Simulation summary

At the HSE06 level, Mg1 O3 Sn2 (Pnma, no. 62) shows a calculated minimum direct energy gap of 2.03 eV.

At the HSE06 level, Ba1 Na1 Sb1 Se3 (P21/c, no. 14) shows a calculated minimum direct energy gap of 2.26 eV, a calculated density of 4.65 g/cm^3 and an energy relative to competing phases of -5 meV per atom.

At the HSE06 level, ordered Mg0.75Hg0.25S (P-43m, no. 215) shows a calculated minimum direct energy gap of 3.02 eV.

According to HSE06, Ba1 Cu2 O2 (I41/amd, no. 141) has a calculated minimum direct energy gap of 2.61 eV, a calculated density of 5.92 g/cm^3 and an energy relative to competing phases of -51 meV per atom.

At the HSE06 level, CuGaGeTe4 (I-4) shows a calculated minimum direct energy gap of 1.23 eV.

According to HSE06, Cd1 Ge1 Li2 S4 (Pmn21, no. 31) has a calculated minimum direct energy gap of 3.51 eV. In experiments on Cd1 Ge1 Li2 S4 (Pmn21), the band gap is 3.1 eV (powder, diffuse reflectance).

According to HSE06, Ag2 Be1 Sn1 Te4 (I-4, no. 82) has a calculated minimum direct energy gap of 1.19 eV and a calculated Eg (with SOC) of 0.88 eV.

According to HSE06, spinel ZnIn2O4 (Fd-3m) has a calculated minimum direct energy gap of 2.97 eV and a calculated Eg (with SOC) of 2.95 eV.

At the HSE06 level, C2 K1 N5 O2 (P-1, no. 2) shows a calculated minimum direct energy gap of 3.50 eV.

According to r2SCAN, Nb1 O6 Sb1 Ti1 (P-1, no. 2) has a calculated minimum direct energy gap of 2.59 eV.

At the HSE06 level, strontium lanthanum aluminate (Cmcm, no. 63) shows a calculated minimum direct energy gap of 4.67 eV, a calculated Eg (with SOC) of 4.68 eV, a calculated density of 5.98 g/cm^3 and an energy relative to competing phases of 10 meV per atom. In the lab, SrLaAlO4 (tetragonal, I4/mmm) shows a density of 5.93 g/cm³.

According to HSE06, ReO3-type calcium hexafluorozirconate has a calculated minimum direct energy gap of 9.26 eV.